We ran PBE+U on K<sub>2</sub>Cr<sub>4</sub>O<sub>9</sub> (P4<sub>2</sub>/m, #84) and found that its largest local magnetic moment (spin contribution) is 2.130 μ_B.

When Pb3SnRu2O9 (P4/mmm) (+1.5% biaxial strain in the (110) plane) is calculated with GGA-PBEsol, the magnetic moment per atom is 0.2 μB per atom.

When Mg<sub>2</sub>HgZn<sub>2</sub>Te<sub>5</sub> (Cm, #8) (ordered R3m structure with 0% unlike-atom pairs) is calculated with GGA-PBEsol, the calculated energy gap is 0.4 eV.

When C15 LaNi<sub>2</sub> is calculated with LDA, the electronic density of states near the Fermi level (within about 0.2 eV) is 0.571 states/eV per atom.

When orthorhombic LaScO3 (Pnma) is calculated with HSE, the calculated lowest direct bandgap is 5.894 eV. In the lab, it shows a band gap of 6.0 eV (onset of optical conductivity).

We ran rev-vdW-DF2 on ZnO (P4/mmm, #123) (-3% (001) biaxial strain) (remark: doubtful) and found that its c-axis lattice parameter is 3.549 angstrom and its (001) out-of-plane strain is -0.589 %.

We ran GGA-PBE on LaLuAl<sub>2</sub>O<sub>6</sub> (R32, #155) (+3% (0001) biaxial strain) and found that its (0001) out-of-plane strain is -1.337 %.

When wurtzite CuCl (+1.6% [1-100] uniaxial strain) is calculated with GFN1-xTB (tight binding), the lowest optical phonon frequency at Γ (imaginary shown as negative) is 50.19 cm⁻¹.